r2SCAN+U run on MnKI3 (space group Pnma) finished: site magnetic moment (max.) = 4.61 μB, net magnetization = 0.00 T, min(E_non-FM) − E_FM = -1 meV per magnetic atom
r2SCAN run on CsCuTiSe3 (space group Cmcm) finished: cell volume per atom = 25.4 Å^3/atom
constrained RPA (on PBEsol's bands without spin) run on cubic nickel(II) oxide finished: on-site Coulomb repulsion U in the frontier d bands from constrained RPA = 6.0 eV, on-site exchange interaction J of the frontier d bands in the constrained random-phase approximation = 0.63 eV, cRPA U/W ratio of the frontier d bands = 1.43, ratio (cost of electron transfer between two ions)/(orbital broadening by hopping) = 2.54
r2SCAN+rVV10 with independent particles and HSE06's gap run on AlKCs2As2 (space group Ibam), gap: HSE06, wavelength: 589, thickness: 500 finished: independent-particle electronic dielectric constant = 6.37
r2SCAN+U run on NaNiMnO4 (space group P21/m) finished: crystal density = 4.21 g/cm3, formation energy ΔE_cp relative to the most competing phases = 18 meV per atom
PBE run on Mg2Yb2Gd (space group I4/mmm) finished: ΔE_f = -0.06 eV per atom
r2SCAN run on CrAl2Se4 (space group I-4) finished: ΔE_f = -0.86 eV per atom
PBE run on Nb3Ti2 (space group I4/mmm) finished: ΔE_f = 0.06 eV per atom
r2SCAN run on rubidium perchlorate (RbClO4) (space group P2_1/m) finished: cell volume per atom = 16.8 Å^3/atom [experimental value: RbClO4 (Pnma): volume = 16.82 Å³/atom (diffraction)]
r2SCAN run on PdRhNiMn5 (space group P4/mmm) finished: shear modulus = 49 GPa, elastic modulus = 130 GPa
r2SCAN run on Pd2MgGd (space group Fm-3m) finished: crystal density = 8.48 g/cm3, formation energy ΔE_cp relative to the most competing phases = 52 meV per atom, atomization energy per atom = 4.21 eV per atom, N(E_F) = 0.50 per eV per atom
G0W0 with the Bethe-Salpeter equation (from r2SCAN) run on barium amide (Ba(NH2)2) (space group C2/m) finished: computed optical gap E_opt from G_0W_0 plus the Bethe-Salpeter equation = 4.08 eV, lowest G₀W₀-BSE excitation energy at Q = 0 = 4.08 eV, computed electron–hole binding energy counted in the optical gap E_opt = 0.68 eV
r2SCAN+rVV10 run on Ag2BaTe2 (space group Pnma) finished: magnetic moment = 0.00 Bohr magnetons per atom
r2SCAN run on CrCoSb2 (space group P-3m1) finished: crystal density = 7.90 g/cm3, formation energy ΔE_cp relative to the most competing phases = 25 meV per atom, atomization energy per atom = 3.42 eV per atom, N(E_F) = 0.36 per eV per atom
r2SCAN run on B2 NiMn (space group Pm-3m) finished: site magnetic moment (max.) = 3.78 μB, net magnetization = 2.25 T, abs((N_↑ − N_↓)/(N_↑ + N_↓)) at E_F = 39 %, min(E_non-FM) − E_FM = 138.6 meV per magnetic atom
a search for the first reaction (r2SCAN), in part estimated by learned potentials run on UKN2 (space group R-3m) finished: negative of the reaction energy with ice = 1.79 eV per molecule
r2SCAN run on Cs2RbAu3 (space group P-3m1) finished: crystal density = 6.94 g/cm3, formation energy ΔE_cp relative to the most competing phases = 13 meV per atom, atomization energy per atom = 2.40 eV per atom
r2SCAN+U run on MnFeO3 (space group R-3) finished: crystal density = 5.21 g/cm3, formation energy ΔE_cp relative to the most competing phases = 61 meV per atom, N(E_F) = 0.35 per eV per atom [experimental value: MnFeO3 (bixbyite, Ia-3): density = 5.032 g/cm³ (X-ray)]
r2SCAN run on magnesium hexafluorozirconate (MgZrF6) (space group Pn-3) finished: crystal density = 3.06 g/cm3, formation energy ΔE_cp relative to the most competing phases = -3 meV per atom, atomization energy per atom = 5.55 eV per atom
r2SCAN+D4 run on NbHf2Te2 (space group I4/mmm) finished: cell volume per atom = 24.4 Å^3/atom
r2SCAN run on Ag2V4O11 (space group Cm) finished: ΔE_f = -2.08 eV per atom
r2SCAN+U run on CrVO4H (space group Pm) finished: computed VBM–CBM gap = 0.69 eV
r2SCAN run on IrGe (space group Pnma), no spin finished: ΔE_f = -0.34 eV per atom [experimental value: IrGe (Pnma): formation enthalpy = -66.21 kJ/mol (direct synthesis calorimetry)]
r2SCAN run on AlLiRb2F6 (space group Fm-3m) finished: cell volume per atom = 13.2 Å^3/atom
r2SCAN run on NbO5As (space group P4/n) finished: ΔE_f = -2.11 eV per atom
r2SCAN run on Cu3O4 (space group Imma) finished: magnetic moment = 0.00 Bohr magnetons per atom
r2SCAN run on dibarium ferrite (Ba2Fe2O5) (space group P2_1) finished: cell volume per atom = 16.1 Å^3/atom
r2SCAN run on Al2Mn2Sr3As2O5 (space group I4/mmm) finished: crystal density = 5.26 g/cm3, formation energy ΔE_cp relative to the most competing phases = 22 meV per atom, atomization energy per atom = 5.18 eV per atom
r2SCAN run on Cr3Ba2O4Cl2 (space group I4/mmm) finished: crystal density = 4.27 g/cm3, formation energy ΔE_cp relative to the most competing phases = 111 meV per atom, atomization energy per atom = 4.96 eV per atom
r2SCAN run on Ca6WMoO12 (space group R3) finished: magnetic moment = 0.00 Bohr magnetons per atom
HSE06 run on CdHgSrF6 (space group P-62c) finished: computed E_g^dir = 4.42 eV
r2SCAN run on Heusler SnHgBa2 finished: crystal density = 6.55 g/cm3, formation energy ΔE_cp relative to the most competing phases = -33 meV per atom, atomization energy per atom = 2.70 eV per atom